Computed values

With optB86b-vdW, we obtain for Sr2HfRuO6 in I4/m (on the lattice of Sr2TiRuO6) a near-Fermi-level density of states (DOS, window half-width ≈ 0.2 eV) of 0.263 states/eV per atom, a spin polarisation in the vicinity of the Fermi level of -84.19 % and a maximum atom-resolved spin moment of 1.365 Bohr magnetons.

Calculations on ZrMo3C2N2 in P-3m1 (+1% biaxial strain in the (11-20) plane) with r²SCAN yield a near-Fermi-level density of states (DOS, window half-width ≈ 0.2 eV) of 0.390 states/eV per atom, an energy relative to the unstrained structure of 4.229 meV atom⁻¹ and an average in-plane stress (tensile positive) of 5.947 GPa.

Calculations on KHgH2S2 in P-4m2 (at 8 GPa) with GGA-PBEsol yield a near-Fermi-level density of states (DOS, window half-width ≈ 0.2 eV) of 0.235 states/eV per atom.

Calculations on Ti4Hf2CN in P-3m1 with r²SCAN yield a near-Fermi-level density of states (DOS, window half-width ≈ 0.2 eV) of 0.737 states/eV per atom.

With PBE+D2, we obtain for Ti2Mo2CN3 in Imm2 (+6.75% shear strain between [001] and [100]) a near-Fermi-level density of states (DOS, window half-width ≈ 0.2 eV) of 0.365 states/eV per atom.

Calculations on Pd2Ni2GeSi in P-6m2 with LDA yield a near-Fermi-level density of states (DOS, window half-width ≈ 0.2 eV) of 0.560 states/eV per atom.

Calculations on Ti2PtPdSi4 in Pm with GGA-PBEsol yield a near-Fermi-level density of states (DOS, window half-width ≈ 0.2 eV) of 0.438 states/eV per atom.

With PBEsol+SOC, we obtain for LiAlPI in R3m (remark: doubtful) a near-Fermi-level density of states (DOS, window half-width ≈ 0.2 eV) of 0.131 states/eV per atom.

With LDA, we obtain for nickelous oxide in F-43m a near-Fermi-level density of states (DOS, window half-width ≈ 0.2 eV) of 1.101 states/eV per atom, a Fermi velocity averaged over the Fermi surface of 3.036 10⁵ m/s, a spin polarisation in the vicinity of the Fermi level of -16.15 %, a VRH shear modulus G of 16.71 GPa, an aggregate Young's modulus Y (VRH) of 48.70 GPa and a C11 of 196.1 GPa. When NiO (Fm-3m) is measured, the shear modulus is 90.8 GPa (at 298 K, from the elastic constants) and the Young's modulus is 231.9 GPa (single crystal, 298 K).

With r²SCAN, we obtain for Hf2ZrCN in R3m (-1.5% biaxial strain in the (0001) plane) a near-Fermi-level density of states (DOS, window half-width ≈ 0.2 eV) of 0.675 states/eV per atom, an energy relative to the unstrained structure of 8.789 meV atom⁻¹ and an average in-plane stress (tensile positive) of -6.274 GPa.

Calculations on AsNbTe4 in Cmmm (at 0.5 GPa) with r²SCAN (remark: doubtful) yield a near-Fermi-level density of states (DOS, window half-width ≈ 0.2 eV) of 0.378 states/eV per atom.

With GGA-PBE, we obtain for TiWN in P31m (+1.2% biaxial strain in the (0001) plane) a near-Fermi-level density of states (DOS, window half-width ≈ 0.2 eV) of 0.442 states/eV per atom, an energy relative to the unstrained structure of 4.977 meV atom⁻¹ and an average in-plane stress (tensile positive) of 5.648 GPa.

With r²SCAN, we obtain for PbGe2C in P3m1 (at 1 GPa) a near-Fermi-level density of states (DOS, window half-width ≈ 0.2 eV) of 0.458 states/eV per atom.

With LAK, we obtain for ordered W0.5Mo0.5N in Pmc2_1 (+1.5% biaxial strain in the (100) plane) a near-Fermi-level density of states (DOS, window half-width ≈ 0.2 eV) of 0.343 states/eV per atom.

Calculations on MgPd3 in Pm-3m (on the lattice of MgAg3) with PBE+SOC yield a near-Fermi-level density of states (DOS, window half-width ≈ 0.2 eV) of 1.005 states/eV per atom.

Calculations on a sheet of SnZrTe4 with GGA-PBEsol yield a near-Fermi-level density of states (DOS, window half-width ≈ 0.2 eV) of 0.356 states/eV per atom.

Calculations on SbNbS4 in P-6m2 (-1% biaxial strain in the (0001) plane) with MS2 yield a near-Fermi-level density of states (DOS, window half-width ≈ 0.2 eV) of 0.593 states/eV per atom.

Calculations on eta-Cu2In (at 10 GPa) with GGA-PBE yield a near-Fermi-level density of states (DOS, window half-width ≈ 0.2 eV) of 0.167 states/eV per atom.

Calculations on PbGe3 in C2/m (on the lattice of SnGe3) with GGA-PBE yield a near-Fermi-level density of states (DOS, window half-width ≈ 0.2 eV) of 0.129 states/eV per atom.

Calculations on TaVS5 in I4mm (at 4 GPa) with GGA-PBEsol yield a near-Fermi-level density of states (DOS, window half-width ≈ 0.2 eV) of 0.522 states/eV per atom.

With LDA, we obtain for Nb2CN in Imm2 a near-Fermi-level density of states (DOS, window half-width ≈ 0.2 eV) of 0.516 states/eV per atom and a Fermi velocity averaged over the Fermi surface of 3.400 10⁵ m/s.

With GGA-PBEsol, we obtain for Co3Sn3Si in Cm (+2% biaxial strain in the (001) plane, other dimensions held) a near-Fermi-level density of states (DOS, window half-width ≈ 0.2 eV) of 0.635 states/eV per atom, an energy relative to the unstrained structure of 10.73 meV atom⁻¹ and an average in-plane stress (tensile positive) of 5.109 GPa.

With r²SCAN, we obtain for ordered CdS0.75Te0.25 in R-3m a near-Fermi-level density of states (DOS, window half-width ≈ 0.2 eV) of 0.129 states/eV per atom.

With GGA-PBE, we obtain for Pb2CuMgO4 in P4/mmm a near-Fermi-level density of states (DOS, window half-width ≈ 0.2 eV) of 0.130 states/eV per atom.

With GGA-PBE, we obtain for VTaC2 in R-3m a near-Fermi-level density of states (DOS, window half-width ≈ 0.2 eV) of 0.478 states/eV per atom.

With GGA-PBE, we obtain for ordered V3Ge0.5Si0.5 in Pm-3 a near-Fermi-level density of states (DOS, window half-width ≈ 0.2 eV) of 1.419 states/eV per atom.

Calculations on ZrSe2 in Fm-3m with GGA-PBE (remark: doubtful) yield a near-Fermi-level density of states (DOS, window half-width ≈ 0.2 eV) of 0.494 states/eV per atom.

With GGA-PBE, we obtain for Ru4IrNi3 in Fmm2 (-3% biaxial strain in the (010) plane) a near-Fermi-level density of states (DOS, window half-width ≈ 0.2 eV) of 1.357 states/eV per atom.

Calculations on K2AuInI6 in P4/mmm (at 6 GPa) with r²SCAN+rVV10 (remark: doubtful) yield a near-Fermi-level density of states (DOS, window half-width ≈ 0.2 eV) of 0.088 states/eV per atom.

Calculations on ordered NiGe0.5Si0.5 in P2_1/m with GGA-PBE yield a near-Fermi-level density of states (DOS, window half-width ≈ 0.2 eV) of 0.290 states/eV per atom.

With optB88-vdW, we obtain for CaCd in R-3m (remark: doubtful: it relaxed to a cell whose proportions differ from the given one's by over 8%) a near-Fermi-level density of states (DOS, window half-width ≈ 0.2 eV) of 0.810 states/eV per atom.

With r²SCAN, we obtain for TaRuCoNi in F-43m a near-Fermi-level density of states (DOS, window half-width ≈ 0.2 eV) of 0.941 states/eV per atom, a Fermi velocity averaged over the Fermi surface of 1.985 10⁵ m/s, a spin polarisation in the vicinity of the Fermi level of -52.05 % and a maximum atom-resolved spin moment of 1.995 Bohr magnetons.